Relaxed structures from a DFT study of interstitial Ni in HfS2 (P-3m1)

They can include metastable forms and reference structures, such as a clean host or a free molecule. Learned potentials proposed many of the starting structures, and made any amorphous part.

A periodic cell (Hf18NiS36, charge +2, atomic moments summing to 1.8 μB), relaxed in r2SCAN+rVV10 with forces of up to 0.11 eV/Å left:
55
Lattice="10.8913 0 0 5.4457 9.4321 0 0 0 11.7602" pbc="T T T"
Hf 3.654 0.02 0.03
Hf 7.256 0.018 0.031
Hf 9.057 3.15 0.034
Hf 1.843 3.156 0.032
Hf 3.646 6.276 0.035
Hf 7.252 6.272 0.034
Hf 10.895 6.291 0.049
Hf 5.449 3.153 0.086
S 10.896 2.004 1.462
S 3.621 2.092 1.491
S 7.28 2.089 1.492
S 9.066 5.237 1.47
S 12.725 5.239 1.471
S 5.449 5.265 1.496
S 7.182 8.437 1.462
S 10.897 8.401 1.47
S 14.609 8.436 1.467
Ni 10.892 0.004 2.937
S 1.732 1 4.407
S 5.443 1.035 4.401
S 9.159 1 4.412
S 3.617 4.196 4.402
S 7.275 4.199 4.404
S 10.892 4.171 4.376
S 9.061 7.347 4.38
S 12.719 7.344 4.384
S 5.445 7.432 4.412
Hf 5.446 3.145 5.823
Hf 9.09 3.166 5.84
Hf 12.695 3.16 5.839
Hf 7.286 6.286 5.839
Hf 10.889 6.282 5.787
Hf 14.498 6.279 5.841
Hf 9.086 9.417 5.841
Hf 12.685 9.417 5.843
Hf 16.332 9.429 6.09
S 3.612 2.088 7.244
S 7.279 2.088 7.245
S 5.446 5.259 7.244
S 10.894 2.146 7.339
S 9.082 5.243 7.26
S 12.695 5.244 7.257
S 7.307 8.359 7.338
S 10.889 8.366 7.255
S 14.475 8.356 7.335
S 1.865 1.079 10.297
S 9.035 1.077 10.296
S 5.448 7.29 10.295
S 5.452 1.069 10.378
S 3.645 4.193 10.377
S 7.258 4.192 10.376
S 10.897 4.176 10.389
S 9.063 7.35 10.389
S 12.73 7.347 10.388
Hf 0.01 0.007 11.544

A periodic cell (Hf18NiS36, charge +4), relaxed in r2SCAN+rVV10 with forces of up to 0.12 eV/Å left:
55
Lattice="10.8913 0 0 5.4457 9.4321 0 0 0 11.7602" pbc="T T T"
Hf 3.675 0.057 0.066
Hf 7.262 0.054 0.073
Hf 9.047 3.15 0.063
Hf 1.869 3.165 0.07
Hf 5.455 3.16 0.139
Hf 3.667 6.273 0.08
Hf 7.246 6.27 0.061
Hf 10.905 6.305 0.111
S 10.901 1.961 1.508
S 3.631 2.103 1.537
S 7.29 2.103 1.541
S 9.06 5.241 1.494
S 12.737 5.244 1.509
S 5.464 5.275 1.54
S 10.901 8.424 1.504
S 7.136 8.482 1.493
S 14.678 8.485 1.524
Ni 10.895 0.021 2.934
S 1.663 0.988 4.346
S 10.877 4.197 4.326
S 9.051 7.365 4.324
S 12.71 7.366 4.328
S 9.206 0.992 4.376
S 5.44 1.05 4.361
S 3.604 4.227 4.355
S 7.281 4.23 4.37
S 5.442 7.511 4.362
Hf 10.886 6.311 5.729
Hf 5.436 3.171 5.755
Hf 9.094 3.203 5.806
Hf 12.675 3.201 5.786
Hf 7.298 6.318 5.804
Hf 14.469 6.306 5.796
Hf 9.08 9.417 5.79
Hf 12.664 9.416 5.797
Hf 10.87 0.016 6.133
S 3.583 2.1 7.16
S 7.277 2.096 7.175
S 5.432 5.3 7.166
S 9.086 5.273 7.221
S 12.677 5.268 7.209
S 10.878 8.384 7.214
S 10.894 2.196 7.316
S 7.325 8.378 7.316
S 14.445 8.368 7.316
S 1.893 1.104 10.308
S 9.017 1.093 10.306
S 5.448 7.278 10.311
S 5.464 1.089 10.411
S 3.663 4.203 10.42
S 7.257 4.198 10.409
S 9.062 7.376 10.449
S 10.909 4.175 10.461
S 12.758 7.372 10.464
Hf 0.025 0.029 11.495

A periodic cell (Hf18NiS36), relaxed in r2SCAN+rVV10:
55
Lattice="10.8913 0 0 5.4457 9.4321 0 0 0 11.7602" pbc="T T T"
Hf 3.608 0.01 0.048
Hf 7.259 0.001 0.02
Hf 1.814 3.124 0.042
Hf 5.435 3.136 0.017
Hf 9.085 3.139 0.013
Hf 3.631 6.287 0.018
Hf 7.263 6.299 0.011
Hf 10.88 6.282 0.018
Hf 0.021 0.012 0.059
S 7.26 2.099 1.447
S 5.448 5.239 1.445
S 3.653 2.114 1.499
S 10.865 2.13 1.507
S 9.076 5.242 1.454
S 12.704 5.237 1.456
S 7.273 8.345 1.511
S 10.886 8.384 1.457
S 14.526 8.386 1.462
Ni 1.806 1.047 2.085
S 1.817 1.048 4.375
S 5.451 1.053 4.421
S 9.074 1.053 4.417
S 3.636 4.192 4.423
S 7.263 4.191 4.433
S 10.889 4.195 4.421
S 5.449 7.331 4.424
S 9.079 7.331 4.425
S 12.707 7.335 4.425
Hf 7.264 0.001 5.85
Hf 5.449 3.145 5.868
Hf 9.078 3.145 5.864
Hf 12.707 3.167 5.857
Hf 3.631 6.287 5.854
Hf 7.264 6.284 5.87
Hf 10.894 6.286 5.857
Hf 9.097 9.422 5.852
Hf 16.315 9.422 5.853
S 3.617 2.088 7.278
S 7.264 2.092 7.295
S 10.906 2.087 7.278
S 5.444 5.24 7.297
S 9.08 5.238 7.298
S 12.709 5.242 7.294
S 7.261 8.401 7.276
S 10.897 8.382 7.288
S 14.52 8.381 7.291
S 1.815 1.047 10.331
S 3.627 4.193 10.349
S 10.896 4.19 10.345
S 9.076 7.346 10.347
S 5.442 1.042 10.352
S 9.088 1.042 10.358
S 7.262 4.199 10.354
S 12.703 7.335 10.35
S 5.447 7.351 10.357

A periodic cell (Hf18NiS36, charge +4), relaxed in r2SCAN+rVV10:
55
Lattice="10.8913 0 0 5.4457 9.4321 0 0 0 11.7602" pbc="T T T"
Hf 5.409 3.141 0.168
S 9.014 5.224 1.213
S 12.712 5.223 1.235
S 10.868 8.416 1.222
S 10.864 2.082 1.267
S 7.22 8.393 1.262
S 14.519 8.398 1.276
S 3.539 2.063 1.361
S 7.311 2.075 1.359
S 5.434 5.32 1.368
S 5.433 1.008 4.383
S 3.564 4.253 4.386
S 7.317 4.263 4.388
S 1.853 1.094 4.528
S 9.051 1.093 4.506
S 10.894 4.244 4.468
S 5.444 7.327 4.526
S 9.091 7.356 4.48
S 12.69 7.35 4.463
Hf 5.455 3.178 5.587
Hf 10.89 0.023 5.926
Hf 9.108 3.207 5.885
Hf 12.694 3.211 5.896
Hf 7.298 6.328 5.904
Hf 10.888 6.319 5.944
Hf 14.469 6.315 5.895
Hf 9.097 9.426 5.905
Hf 12.68 9.424 5.881
S 10.887 2.14 7.322
S 3.757 2.195 7.343
S 7.135 2.19 7.311
S 5.436 5.129 7.342
S 7.276 8.408 7.338
S 14.491 8.407 7.32
S 9.067 5.257 7.354
S 12.716 5.26 7.364
S 10.898 8.429 7.36
Ni 5.434 3.149 8.757
S 1.807 1.064 10.146
S 9.038 1.059 10.139
S 5.416 7.323 10.141
S 5.429 1.197 10.184
S 3.737 4.128 10.191
S 7.102 4.124 10.161
S 10.872 4.178 10.172
S 9.04 7.346 10.17
S 12.712 7.349 10.185
Hf 7.286 0.005 11.614
Hf 10.873 0.005 11.554
Hf 9.068 3.112 11.598
Hf 12.65 3.115 11.611
Hf 7.213 6.322 11.599
Hf 10.871 6.291 11.576
Hf 14.528 6.326 11.621
Hf 9.014 9.424 11.606

A periodic cell (Hf36NiS72, charge +2, atomic moments summing to 1.8 μB), relaxed in r2SCAN+rVV10:
109
Lattice="10.8913 -6.2881 -5.8801 0 12.5762 -5.8801 10.8913 6.2881 5.8801" pbc="T T T"
Ni 10.89 6.29 -8.834
S 7.261 4.193 -7.351
S 14.521 4.193 -7.351
S 10.891 10.481 -7.35
S 10.891 -2.136 -7.262
S 9.076 1.04 -7.321
S 12.706 1.04 -7.321
S 10.891 4.281 -7.345
S 5.438 7.342 -7.322
S 9.154 7.293 -7.347
S 12.628 7.293 -7.347
S 16.344 7.342 -7.322
S 3.595 10.502 -7.262
S 7.253 10.486 -7.321
S 14.529 10.486 -7.321
S 18.187 10.502 -7.262
Hf 9.04 -3.129 -5.85
Hf 12.742 -3.129 -5.85
Hf 10.891 0.001 -5.879
Hf 9.041 3.131 -5.91
Hf 12.741 3.131 -5.91
Hf 7.232 6.266 -5.912
Hf 14.551 6.266 -5.912
Hf 1.81 9.394 -5.851
Hf 5.446 9.432 -5.88
Hf 16.336 9.432 -5.88
Hf 19.972 9.394 -5.851
Hf 9.081 9.469 -5.91
Hf 12.701 9.469 -5.91
Hf 3.66 12.6 -5.849
Hf 18.122 12.6 -5.849
Hf 10.891 6.288 -5.688
S 7.26 2.111 -4.467
S 10.891 2.138 -4.498
S 14.522 2.111 -4.467
S 5.458 5.233 -4.468
S 16.324 5.233 -4.468
S 7.296 8.362 -4.498
S 14.486 8.362 -4.498
S 9.089 11.52 -4.466
S 12.693 11.521 -4.466
S 10.891 -4.279 -4.418
S 9.076 -1.04 -4.437
S 12.706 -1.04 -4.437
S 9.037 5.219 -4.43
S 12.745 5.219 -4.431
S 3.637 8.38 -4.438
S 10.891 8.427 -4.429
S 18.145 8.38 -4.438
S 5.452 11.523 -4.437
S 16.33 11.523 -4.436
S 1.738 11.572 -4.417
S 20.044 11.572 -4.417
S 1.856 1.071 -1.451
S 19.927 1.071 -1.451
S 10.891 16.724 -1.453
S 5.434 1.057 -1.41
S 9.065 1.057 -1.445
S 12.717 1.057 -1.445
S 16.348 1.057 -1.41
S 3.632 4.179 -1.411
S 7.251 4.187 -1.424
S 10.891 4.194 -1.434
S 14.531 4.187 -1.424
S 18.15 4.179 -1.41
S 5.447 7.323 -1.445
S 9.077 7.336 -1.435
S 12.706 7.336 -1.435
S 16.335 7.323 -1.445
S 7.273 10.486 -1.446
S 10.891 10.492 -1.424
S 14.509 10.486 -1.446
S 9.089 13.631 -1.412
S 12.693 13.63 -1.412
Hf 7.267 0.011 0.003
Hf 10.891 0.023 -0.03
Hf 14.515 0.011 0.003
Hf 5.465 3.156 0.036
Hf 9.081 3.153 0.002
Hf 12.702 3.153 0.002
Hf 16.317 3.155 0.036
Hf 3.643 6.289 0.002
Hf 7.271 6.289 0.002
Hf 10.891 6.289 0.001
Hf 14.512 6.288 0.002
Hf 18.14 6.289 0.002
Hf 5.465 9.422 -0.032
Hf 9.081 9.424 0.001
Hf 12.701 9.424 0.001
Hf 16.317 9.421 -0.032
Hf 7.266 12.566 0.001
Hf 10.891 12.554 0.035
Hf 14.516 12.566 0.001
S 7.273 2.091 1.45
S 10.891 2.085 1.428
S 14.509 2.091 1.45
S 9.077 5.241 1.438
S 12.705 5.241 1.438
S 5.447 5.254 1.449
S 16.335 5.254 1.449
S 7.251 8.39 1.428
S 10.891 8.383 1.438
S 14.531 8.39 1.428
S 9.065 11.52 1.449
S 12.717 11.52 1.449
S 3.629 2.095 1.473
S 18.154 2.096 1.473
S 10.891 14.674 1.472
Hf 10.892 6.289 5.683

A periodic cell (Hf36NiS72, charge +1, atomic moments summing to 0.9 μB), relaxed in r2SCAN+rVV10:
109
Lattice="10.8913 -6.2881 -5.8801 0 12.5762 -5.8801 10.8913 6.2881 5.8801" pbc="T T T"
Ni 12.763 7.301 -9.56
S 10.885 -2.1 -7.304
S 9.078 1.039 -7.307
S 12.704 1.052 -7.307
S 7.261 4.193 -7.31
S 10.887 4.205 -7.299
S 14.518 4.206 -7.307
S 5.439 7.342 -7.311
S 9.081 7.335 -7.297
S 12.687 7.35 -7.301
S 16.326 7.335 -7.306
S 3.631 10.486 -7.319
S 7.261 10.481 -7.305
S 10.895 10.478 -7.3
S 14.511 10.48 -7.301
S 18.153 10.485 -7.303
Hf 9.056 -3.129 -5.869
Hf 7.257 0.007 -5.862
Hf 10.895 0.008 -5.869
Hf 14.525 0.01 -5.875
Hf 9.069 3.134 -5.884
Hf 12.705 3.147 -5.874
Hf 3.632 6.279 -5.872
Hf 7.244 6.292 -5.883
Hf 5.443 9.437 -5.877
Hf 9.071 9.435 -5.865
Hf 16.337 9.436 -5.875
Hf 19.961 9.426 -5.867
Hf 7.254 12.577 -5.876
Hf 18.148 12.571 -5.861
Hf 10.853 6.272 -5.83
Hf 14.549 6.273 -5.843
Hf 12.702 9.477 -5.832
S 3.622 8.388 -4.451
S 10.909 -4.193 -4.401
S 12.713 -1.057 -4.445
S 9.081 -1.049 -4.435
S 7.26 2.097 -4.439
S 10.891 2.096 -4.441
S 14.523 2.098 -4.445
S 5.443 5.239 -4.442
S 9.054 5.228 -4.435
S 12.706 5.247 -4.439
S 16.348 5.235 -4.442
S 7.251 8.386 -4.442
S 10.891 8.386 -4.432
S 14.517 8.383 -4.441
S 18.15 8.382 -4.442
S 1.806 11.477 -4.412
S 5.432 11.536 -4.439
S 9.07 11.536 -4.443
S 16.336 11.529 -4.438
S 19.981 11.529 -4.434
S 12.706 11.554 -4.435
S 1.811 1.047 -1.42
S 5.443 1.046 -1.44
S 9.068 1.053 -1.43
S 12.707 1.05 -1.43
S 16.351 1.052 -1.424
S 19.972 1.056 -1.415
S 3.633 4.201 -1.447
S 7.264 4.198 -1.441
S 10.888 4.193 -1.43
S 14.532 4.189 -1.426
S 18.168 4.183 -1.416
S 5.445 7.335 -1.436
S 9.075 7.337 -1.431
S 12.708 7.335 -1.429
S 16.343 7.331 -1.428
S 7.26 10.483 -1.435
S 10.89 10.482 -1.43
S 14.521 10.481 -1.43
S 9.078 13.631 -1.433
S 12.705 13.618 -1.44
S 10.886 16.765 -1.437
Hf 3.631 0.001 -0.007
Hf 10.879 0.012 -0.005
Hf 14.529 0.012 -0.005
Hf 9.084 3.148 0.01
Hf 12.707 3.149 0
Hf 16.331 3.143 0.021
Hf 1.827 3.172 -0.035
Hf 5.477 3.157 -0.038
Hf 7.264 6.298 0.009
Hf 10.893 6.292 0.004
Hf 14.52 6.289 0.005
Hf 5.449 9.425 -0.009
Hf 9.077 9.432 -0.001
Hf 12.705 9.428 0.003
Hf 16.335 9.43 0
Hf 7.271 12.578 -0.009
Hf 10.887 12.57 0.009
Hf 12.714 15.688 -0.033
S 7.248 2.103 1.429
S 10.889 2.099 1.437
S 14.52 2.096 1.441
S 18.16 2.097 1.449
S 5.447 5.236 1.423
S 9.075 5.242 1.437
S 12.706 5.239 1.435
S 16.337 5.24 1.442
S 7.257 8.388 1.436
S 10.888 8.386 1.436
S 14.523 8.384 1.435
S 9.071 11.528 1.436
S 12.705 11.527 1.436
S 10.897 14.67 1.427
S 3.659 2.134 1.462
Hf 10.873 6.265 5.859

A periodic cell (Hf36NiS72, charge +2, atomic moments summing to 1.9 μB), relaxed in r2SCAN+rVV10:
109
Lattice="10.8913 -6.2881 -5.8801 0 12.5762 -5.8801 10.8913 6.2881 5.8801" pbc="T T T"
Ni 10.89 6.29 -8.834
S 7.261 4.193 -7.351
S 14.521 4.193 -7.351
S 10.891 10.481 -7.35
S 10.891 -2.136 -7.262
S 9.076 1.04 -7.321
S 12.706 1.04 -7.321
S 10.891 4.281 -7.345
S 5.438 7.342 -7.322
S 9.154 7.293 -7.347
S 12.628 7.293 -7.347
S 16.344 7.342 -7.322
S 3.595 10.502 -7.262
S 7.253 10.486 -7.321
S 14.529 10.486 -7.321
S 18.187 10.502 -7.262
Hf 9.04 -3.129 -5.85
Hf 12.742 -3.129 -5.85
Hf 10.891 0.001 -5.879
Hf 9.041 3.131 -5.91
Hf 12.741 3.131 -5.91
Hf 7.232 6.266 -5.912
Hf 14.551 6.266 -5.912
Hf 1.81 9.394 -5.851
Hf 5.446 9.432 -5.88
Hf 16.336 9.432 -5.88
Hf 19.972 9.394 -5.851
Hf 9.081 9.469 -5.91
Hf 12.701 9.469 -5.91
Hf 3.66 12.6 -5.849
Hf 18.122 12.6 -5.849
Hf 10.891 6.288 -5.688
S 7.26 2.111 -4.467
S 10.891 2.138 -4.498
S 14.522 2.111 -4.467
S 5.458 5.233 -4.468
S 16.324 5.233 -4.468
S 7.296 8.362 -4.498
S 14.486 8.362 -4.498
S 9.089 11.52 -4.466
S 12.693 11.521 -4.466
S 10.891 -4.279 -4.418
S 9.076 -1.04 -4.437
S 12.706 -1.04 -4.437
S 9.037 5.219 -4.43
S 12.745 5.219 -4.431
S 3.637 8.38 -4.438
S 10.891 8.427 -4.429
S 18.145 8.38 -4.438
S 5.452 11.523 -4.437
S 16.33 11.523 -4.436
S 1.738 11.572 -4.417
S 20.044 11.572 -4.417
S 1.856 1.071 -1.451
S 19.927 1.071 -1.451
S 10.891 16.724 -1.453
S 5.434 1.057 -1.41
S 9.065 1.057 -1.445
S 12.717 1.057 -1.445
S 16.348 1.057 -1.41
S 3.632 4.179 -1.411
S 7.251 4.187 -1.424
S 10.891 4.194 -1.434
S 14.531 4.187 -1.424
S 18.15 4.179 -1.41
S 5.447 7.323 -1.445
S 9.077 7.336 -1.435
S 12.706 7.336 -1.435
S 16.335 7.323 -1.445
S 7.273 10.486 -1.446
S 10.891 10.492 -1.424
S 14.509 10.486 -1.446
S 9.089 13.631 -1.412
S 12.693 13.63 -1.412
Hf 7.267 0.011 0.003
Hf 10.891 0.023 -0.03
Hf 14.515 0.011 0.003
Hf 5.465 3.156 0.036
Hf 9.081 3.153 0.002
Hf 12.702 3.153 0.002
Hf 16.317 3.155 0.036
Hf 3.643 6.289 0.002
Hf 7.271 6.289 0.002
Hf 10.891 6.289 0.001
Hf 14.512 6.288 0.002
Hf 18.14 6.289 0.002
Hf 5.465 9.422 -0.032
Hf 9.081 9.424 0.001
Hf 12.701 9.424 0.001
Hf 16.317 9.421 -0.032
Hf 7.266 12.566 0.001
Hf 10.891 12.554 0.035
Hf 14.516 12.566 0.001
S 7.273 2.091 1.45
S 10.891 2.085 1.428
S 14.509 2.091 1.45
S 9.077 5.241 1.438
S 12.705 5.241 1.438
S 5.447 5.254 1.449
S 16.335 5.254 1.449
S 7.251 8.39 1.428
S 10.891 8.383 1.438
S 14.531 8.39 1.428
S 9.065 11.52 1.449
S 12.717 11.52 1.449
S 3.629 2.095 1.473
S 18.154 2.096 1.473
S 10.891 14.674 1.472
Hf 10.892 6.289 5.683

A periodic cell (Hf36NiS72, charge +4), relaxed in r2SCAN+rVV10:
109
Lattice="10.8913 -6.2881 -5.8801 0 12.5762 -5.8801 10.8913 6.2881 5.8801" pbc="T T T"
Ni 10.891 6.291 -8.83
S 7.251 4.187 -7.39
S 14.53 4.186 -7.393
S 10.89 4.321 -7.386
S 9.189 7.27 -7.39
S 12.584 7.267 -7.396
S 10.889 10.493 -7.392
S 9.073 1.034 -7.334
S 12.707 1.034 -7.334
S 5.43 7.344 -7.335
S 16.352 7.345 -7.339
S 7.247 10.491 -7.335
S 14.534 10.492 -7.338
S 10.89 -2.164 -7.234
S 3.568 10.517 -7.231
S 18.215 10.519 -7.23
Hf 10.89 0.002 -5.889
Hf 9.019 3.134 -5.941
Hf 12.761 3.134 -5.942
Hf 7.222 6.246 -5.943
Hf 14.559 6.246 -5.948
Hf 5.445 9.434 -5.889
Hf 16.336 9.434 -5.892
Hf 9.094 9.487 -5.943
Hf 12.687 9.488 -5.948
Hf 9.02 -3.13 -5.836
Hf 12.762 -3.13 -5.837
Hf 1.796 9.381 -5.835
Hf 19.985 9.38 -5.834
Hf 3.667 12.621 -5.835
Hf 18.114 12.621 -5.832
Hf 10.889 6.289 -5.671
S 14.458 8.35 -4.552
S 7.258 2.122 -4.49
S 14.524 2.122 -4.493
S 10.89 2.168 -4.544
S 5.465 5.229 -4.492
S 12.756 5.215 -4.453
S 16.315 5.23 -4.497
S 7.322 8.351 -4.547
S 10.892 8.442 -4.453
S 9.097 11.518 -4.492
S 12.683 11.517 -4.495
S 10.891 -4.317 -4.392
S 9.074 -1.03 -4.443
S 12.708 -1.03 -4.444
S 9.026 5.214 -4.449
S 3.643 8.377 -4.443
S 18.137 8.376 -4.445
S 5.46 11.524 -4.443
S 16.321 11.522 -4.443
S 1.699 11.598 -4.388
S 20.086 11.599 -4.384
S 9.058 1.067 -1.468
S 12.722 1.067 -1.467
S 10.891 4.197 -1.451
S 5.451 7.314 -1.469
S 9.079 7.336 -1.45
S 16.33 7.314 -1.466
S 7.284 10.489 -1.471
S 14.497 10.488 -1.467
S 1.864 1.078 -1.448
S 5.424 1.063 -1.405
S 16.358 1.062 -1.404
S 19.917 1.078 -1.448
S 3.631 4.17 -1.407
S 7.248 4.186 -1.432
S 14.534 4.186 -1.433
S 18.149 4.17 -1.406
S 12.704 7.337 -1.449
S 10.89 10.498 -1.435
S 9.098 13.639 -1.406
S 12.684 13.638 -1.405
S 10.89 16.714 -1.446
Hf 10.889 0.045 -0.062
Hf 5.483 9.413 -0.063
Hf 16.3 9.413 -0.06
Hf 7.272 0.022 -0.009
Hf 14.509 0.021 -0.01
Hf 5.481 3.168 0.043
Hf 9.087 3.164 -0.009
Hf 12.695 3.166 -0.009
Hf 16.3 3.167 0.044
Hf 3.654 6.29 -0.01
Hf 7.282 6.29 -0.009
Hf 10.891 6.29 -0.009
Hf 14.499 6.289 -0.008
Hf 18.128 6.29 -0.007
Hf 9.086 9.416 -0.01
Hf 12.694 9.416 -0.009
Hf 10.89 12.534 0.043
Hf 7.272 12.558 -0.012
Hf 14.509 12.558 -0.008
S 7.284 2.092 1.449
S 10.892 2.082 1.416
S 14.497 2.09 1.449
S 9.078 5.243 1.431
S 12.702 5.244 1.433
S 5.452 5.266 1.45
S 7.248 8.394 1.414
S 10.889 8.383 1.432
S 14.532 8.393 1.415
S 9.057 11.514 1.448
S 12.722 11.514 1.45
S 3.639 2.104 1.493
S 18.143 2.105 1.494
S 16.33 5.265 1.451
S 10.891 14.662 1.492
Hf 10.891 6.291 5.653

A periodic cell (Hf36NiS72), relaxed in r2SCAN+rVV10:
109
Lattice="10.8913 -6.2881 -5.8801 0 12.5762 -5.8801 10.8913 6.2881 5.8801" pbc="T T T"
Hf 10.913 6.302 -11.704
Ni 12.705 7.336 -9.672
S 12.706 7.337 -7.367
S 10.904 -2.106 -7.29
S 9.079 1.039 -7.309
S 12.706 1.041 -7.303
S 7.257 4.191 -7.315
S 10.888 4.185 -7.318
S 14.524 4.184 -7.318
S 5.438 7.345 -7.309
S 9.067 7.339 -7.318
S 16.346 7.339 -7.317
S 3.627 10.498 -7.291
S 7.253 10.486 -7.303
S 10.885 10.488 -7.318
S 14.528 10.488 -7.317
S 18.16 10.486 -7.302
Hf 9.097 -3.156 -5.867
Hf 7.265 -0.005 -5.87
Hf 10.893 -0.011 -5.868
Hf 14.52 -0.011 -5.867
Hf 9.068 3.133 -5.884
Hf 12.706 3.137 -5.876
Hf 3.626 6.296 -5.87
Hf 7.246 6.289 -5.884
Hf 10.867 6.275 -5.89
Hf 14.545 6.275 -5.89
Hf 5.435 9.44 -5.868
Hf 9.069 9.438 -5.877
Hf 16.344 9.438 -5.877
Hf 19.977 9.44 -5.866
Hf 1.814 9.457 -5.867
Hf 12.706 9.46 -5.89
Hf 7.25 12.583 -5.867
Hf 18.163 12.582 -5.866
Hf 12.706 -3.17 -5.824
Hf 3.607 12.59 -5.825
S 9.075 5.241 -4.455
S 16.338 5.241 -4.454
S 12.706 5.26 -4.47
S 10.907 8.376 -4.47
S 14.505 8.376 -4.47
S 12.706 11.53 -4.455
S 10.858 -4.172 -4.366
S 9.075 -1.044 -4.434
S 12.706 -1.046 -4.421
S 7.259 2.1 -4.443
S 10.889 2.102 -4.445
S 14.523 2.103 -4.445
S 5.446 5.239 -4.443
S 3.632 8.382 -4.434
S 7.263 8.381 -4.446
S 18.148 8.381 -4.445
S 1.815 11.491 -4.367
S 5.446 11.529 -4.421
S 9.081 11.529 -4.445
S 16.331 11.528 -4.444
S 19.966 11.529 -4.42
S 1.814 1.049 -1.421
S 5.43 1.043 -1.41
S 19.983 1.042 -1.41
S 9.066 1.052 -1.429
S 12.707 1.053 -1.434
S 16.347 1.052 -1.428
S 3.617 4.183 -1.41
S 7.242 4.183 -1.417
S 10.886 4.192 -1.428
S 14.527 4.192 -1.428
S 18.17 4.182 -1.416
S 5.442 7.328 -1.428
S 9.073 7.333 -1.428
S 12.706 7.338 -1.428
S 16.34 7.333 -1.428
S 7.264 10.479 -1.434
S 10.893 10.486 -1.428
S 14.519 10.486 -1.428
S 9.083 13.633 -1.428
S 12.706 13.647 -1.417
S 10.893 16.786 -1.409
Hf 10.884 0.014 -0.003
Hf 14.528 0.014 -0.003
Hf 5.425 3.133 0.013
Hf 9.068 3.145 0.011
Hf 12.706 3.149 0.001
Hf 16.344 3.144 0.012
Hf 7.256 6.283 0.011
Hf 10.89 6.289 0.004
Hf 14.522 6.289 0.005
Hf 5.453 9.421 -0.003
Hf 9.079 9.432 0.001
Hf 12.706 9.435 0.005
Hf 16.333 9.431 0.001
Hf 7.275 12.576 -0.003
Hf 10.895 12.584 0.011
S 7.265 2.097 1.447
S 10.893 2.098 1.437
S 14.518 2.098 1.438
S 18.148 2.097 1.447
S 5.447 5.245 1.446
S 9.076 5.241 1.441
S 12.706 5.241 1.437
S 16.337 5.241 1.441
S 7.263 8.387 1.437
S 10.891 8.385 1.438
S 14.521 8.386 1.438
S 9.075 11.527 1.438
S 12.707 11.53 1.441
S 10.889 14.67 1.447
S 3.663 2.116 1.514

A periodic cell (Hf36NiS72, charge +1, atomic moments summing to 1 μB), relaxed in r2SCAN+rVV10:
109
Lattice="10.8913 -6.2881 -5.8801 0 12.5762 -5.8801 10.8913 6.2881 5.8801" pbc="T T T"
Ni 12.769 7.299 -9.552
S 10.888 -2.103 -7.303
S 9.077 1.041 -7.307
S 12.704 1.053 -7.307
S 7.259 4.192 -7.312
S 10.888 4.204 -7.299
S 14.518 4.205 -7.304
S 5.44 7.339 -7.312
S 9.08 7.336 -7.297
S 12.688 7.348 -7.293
S 16.325 7.336 -7.304
S 3.631 10.487 -7.318
S 7.261 10.481 -7.306
S 10.894 10.479 -7.297
S 14.512 10.48 -7.3
S 18.149 10.482 -7.304
Hf 7.258 0.008 -5.86
Hf 10.895 0.009 -5.869
Hf 14.527 0.011 -5.875
Hf 9.068 3.136 -5.884
Hf 12.704 3.146 -5.871
Hf 3.632 6.279 -5.872
Hf 7.245 6.291 -5.883
Hf 5.444 9.435 -5.877
Hf 9.07 9.437 -5.864
Hf 16.335 9.434 -5.872
Hf 19.961 9.423 -5.871
Hf 7.257 12.578 -5.876
Hf 18.146 12.57 -5.864
Hf 10.848 6.27 -5.829
Hf 14.552 6.272 -5.839
Hf 12.702 9.481 -5.83
S 3.619 8.391 -4.451
S 10.909 -4.198 -4.401
S 9.083 -1.052 -4.435
S 12.713 -1.061 -4.447
S 7.259 2.099 -4.439
S 10.89 2.098 -4.44
S 14.524 2.099 -4.444
S 5.442 5.239 -4.442
S 9.054 5.23 -4.43
S 16.348 5.235 -4.438
S 12.705 5.251 -4.438
S 7.252 8.385 -4.441
S 10.894 8.385 -4.432
S 14.512 8.382 -4.438
S 18.15 8.382 -4.443
S 1.802 11.481 -4.413
S 5.43 11.538 -4.442
S 9.072 11.537 -4.441
S 16.335 11.529 -4.438
S 19.984 11.531 -4.442
S 12.705 11.554 -4.431
S 1.815 1.048 -1.433
S 5.44 1.044 -1.438
S 9.071 1.052 -1.431
S 12.707 1.051 -1.432
S 16.347 1.052 -1.424
S 19.973 1.054 -1.419
S 3.629 4.197 -1.445
S 7.264 4.197 -1.442
S 10.889 4.194 -1.433
S 14.533 4.19 -1.428
S 18.169 4.182 -1.416
S 5.446 7.337 -1.436
S 9.076 7.335 -1.433
S 12.709 7.335 -1.431
S 16.343 7.329 -1.428
S 7.261 10.482 -1.436
S 10.893 10.481 -1.433
S 14.52 10.481 -1.432
S 9.077 13.626 -1.434
S 12.705 13.619 -1.441
S 10.887 16.769 -1.44
Hf 3.626 0.002 -0.007
Hf 10.881 0.013 -0.003
Hf 14.525 0.012 -0.004
Hf 9.085 3.148 0.009
Hf 16.329 3.144 0.022
Hf 1.825 3.167 -0.035
Hf 5.477 3.157 -0.039
Hf 12.707 3.15 -0.001
Hf 19.945 3.158 0.008
Hf 7.265 6.298 0.009
Hf 10.893 6.292 0.003
Hf 14.52 6.29 0.006
Hf 5.451 9.426 -0.008
Hf 9.079 9.431 -0.004
Hf 12.705 9.429 0.003
Hf 16.332 9.43 -0.001
Hf 7.269 12.576 -0.007
Hf 10.886 12.569 0.01
Hf 12.712 15.688 -0.037
S 7.249 2.105 1.429
S 10.891 2.101 1.438
S 14.519 2.097 1.442
S 18.16 2.095 1.448
S 5.448 5.237 1.424
S 9.075 5.243 1.438
S 12.706 5.24 1.437
S 16.337 5.241 1.445
S 7.26 8.389 1.436
S 10.889 8.385 1.437
S 14.522 8.385 1.437
S 9.072 11.527 1.436
S 12.705 11.528 1.438
S 10.896 14.671 1.427
S 3.662 2.133 1.463
Hf 10.877 6.27 5.851
